We ran GGA-PBEsol on the (100) surface of tetragonal BaO2 (I4/mmm) (9.4 Å film) and found that its electron affinity (EA) is 1.9 eV.
We ran EAM (force field) on an AlFeNi$_{4}$(1 0 0) slab (C2/m) (11.4 Å film) and found that its E$_{surf}$ is 1.8 J/m2.
We ran evGW0@r2SCAN on C$_{2}$N$_{2}$H$_{5}$Cl (Cmc2$_{1}$) and found that its computed E$_{g}$ (direct) is 9.486 eV.
When the (110) surface of rock-salt SnSe (Fm-3m) (8.4 Å film) is calculated with optB88-vdW, the ionisation energy is 4.8 eV. In experiments on SnSe (orthorhombic (GeS-type, Pnma)), the ionisation energy is 4.92 eV ((100) face, XPS secondary cut-off).
We ran HSE on a thin film exposing the (10$\bar{1}$0) face of CoCuRu (about 9 Å thick, with Ni for the outermost Cu) and found that its net magnetization is 1.2 μB/atom.
We ran GGA-PBEsol on NaNbO$_{3}$ (R3c) and found that its ΔH$_{f}$ is -2.6 eV atom⁻¹. Measurements on NaNbO3 (Pbcm) find a formation enthalpy of -1315.9 kJ/mol, or -2.7277 eV/atom (298 K).
We ran r²SCAN on TaMn5Al4 (P4/mmm) and found that its cell parameter a is 3.056 Å and its lattice constant c is 14.44 Å.
We ran r2SCAN+rVV10 on In2SeS (Imm2) and found that its computed largest energy gap near the Fermi level is 1.052 eV and its computed energy gap between occupied and unoccupied states is 1.052 eV.
When Al$_{7}$GaLa$_{2}$ (P4mm) is calculated with optB86b-vdW, the DOS within ~0.4 eV of E$_{F}$ is 0.478 states/eV per atom.
When a neutral As-on-In antisite (site 4 of 4) in In6PAs5 (R3) (48-atom cell) is calculated with HSE (remark: doubtful: the step to a band edge, which was taken from another method's bands, may not hold here), the computed largest energy gap near the Fermi level is 0.514 eV and the computed energy gap between occupied and unoccupied states is 0.514 eV.
We ran GGA-PBEsol on Mn$_{2}$Ni$_{6}$Pt (C2/m) and found that its net magnetization is 1.0 μB/atom.
We ran LDA on titanium at the zirconium position in B$_{6}$MoZr$_{2}$ (P6/mmm) (1 in 12) and found that its DOS within ~0.4 eV of E$_{F}$ is 0.372 states/eV per atom, its spin polarisation near the Fermi level is 0.11 % and its maximum spin magnetic moment on a single atom is 0.018 μB.
We ran WC on the (10-11) surface of Y2C electride (R-3m) (9.1 Å film) and found that its DOS within ~0.2 eV of E$_{F}$ is 1.109 states/eV per atom.
We ran r²SCAN on oxygen at the carbon position in CNSiTi$_{3}$ (P$\bar{3}$m1) (1 in 8) and found that its cell parameter a is 3.011 Å, its lattice constant c is 17.70 Å, its mean distance between the dopant and its 6 nearest neighbours is 2.143 Å and its volumetric strain based on volume per atom is -0.544 %.
We ran r²SCAN on Al$_{8}$Pt$_{4}$RuW (C2/m) and found that its atomic volume is 15 Å^3/atom.
When manganese at the silver position (site 1 of 2) in Ag$_{2}$BeSe$_{4}$Si (I$\bar{4}$) (25% Mn) is calculated with r²SCAN, the total spin magnetic moment of the cell is 4.042 μB and the maximum spin magnetic moment on a single atom is 4.085 μB.
When an ultrathin sheet of In$_{2}$SSi$_{2}$Te$_{5}$ is calculated with HSE (remark: doubtful: the cell and its end members may not have kept one structure), the mixing energy relative to isostructural InSiTe$_{3}$ and InSiS$_{3}$ sheets is 12.84 meV per atom.
We ran GAM on the (110) surface of RbLiZnO2 (C2/m) (12.7 Å film) (remark: doubtful: it includes the strain energy of another functional's geometry) and found that its E$_{surf}$ is 0.7 J/m2.
We ran GGA-PBEsol on a Ge$_{2}$Ni(1 1 1) slab (Fm$\bar{3}$m) (13.1 Å film) and found that its work function φ is 4.5 eV.
When Co2NiCuAl4 (P4mm) is calculated with r²SCAN, the atomic volume is 12 Å^3/atom.
When AuW$_{3}$ (Pm$\bar{3}$n) is calculated with OFR2 (remark: doubtful: it includes the strain energy of another functional's geometry), the ΔH$_{f}$ is 0.3 eV atom⁻¹.
When SnHgCs₂Te₄ (I-42m) is calculated with r²SCAN, the cell parameter a is 9.238 Å and the lattice constant c is 7.625 Å.
When a Cd$_{3}$S$_{2}$Te$_{3}$Zn$_{2}$(1 0 0) slab (Imm2) (4.3 Å film) is calculated with r²SCAN, the E$_{surf}$ is 0.3 J/m2.
When germanium at the arsenic position (site 2 of 2) in a sheet of As$_{2}$O$_{3}$ (1 in 8) is calculated with HSE (remark: doubtful), the electron affinity (EA) is 4.2 eV.